DFT (PBEsol) run on vanadium monoboride [Pnma] finished: V/N = 9 A^3/atom; vs measured: VB (Cmcm): volume 9.43 Å³/atom (diffraction)
rev-vdW-DF2 run on InGe6Te8 [R-3] finished: V/N = 30 A^3/atom
HSE06 hybrid DFT run on B2 InPd finished: V/N = 17 A^3/atom
PET-OMat-S (machine-learned potential) run on Ni2Co [I41/amd] finished: V/N = 11 A^3/atom
SevenNet-0 (machine-learned potential) run on Ni3Co3Ru [I4mm] finished: V/N = 11 A^3/atom
DFT (PBEsol) run on Ag2LiKI4 [I222] finished: V/N = 34 A^3/atom
r2SCAN meta-GGA run on Zn2HgTe3 [I-4m2] finished: V/N = 31 A^3/atom
r2SCAN meta-GGA run on Au2Ba8P2TeSeS2 [Pm] finished: V/N = 37 A^3/atom
r2SCAN+D3(BJ) run on Sn2ZrSSe5 [Cm] finished: V/N = 26 A^3/atom
r2SCAN meta-GGA run on TaVC2 [C2/m] finished: V/N = 10 A^3/atom
DFT (PBEsol) run on PdV5 [C2/m] finished: V/N = 13 A^3/atom
r2SCAN+rVV10 run on WMoSn2Pt2S12 [C2] finished: V/N = 21 A^3/atom
DFT (PBEsol) run on GaAlAg4 [Pmc21] finished: V/N = 16 A^3/atom
r2SCAN meta-GGA run on Sn2Sr3GeF18 [R32] finished: V/N = 16 A^3/atom
DFT (PBEsol) run on In2SrI4 [C2/m] finished: V/N = 41 A^3/atom
r2SCAN meta-GGA run on In3Se3S [R-3m] finished: V/N = 27 A^3/atom
PET-MAD-S 1.6 (machine-learned potential) run on Ga2Se2S3 [Cm] finished: V/N = 23 A^3/atom
DFT (PBEsol) run on AlHg2KS4 [I222] finished: V/N = 25 A^3/atom
PET-OMat-S (machine-learned potential) run on Nb2NiS4 [P-1] finished: V/N = 17 A^3/atom
rVV10 run on titanium monosilicide [Cmmm] finished: V/N = 15 A^3/atom
DFT (PBEsol) run on TiPd7 [I4/mmm] finished: V/N = 15 A^3/atom
HSE06 hybrid DFT run on copper aluminum ditelluride [I-42d] finished: V/N = 28 A^3/atom
r2SCAN meta-GGA run on In4AlPAs4 [I-4m2] finished: V/N = 27 A^3/atom
DFT (PBEsol) run on NiCoTi2Si2 [Pmc21] finished: V/N = 13 A^3/atom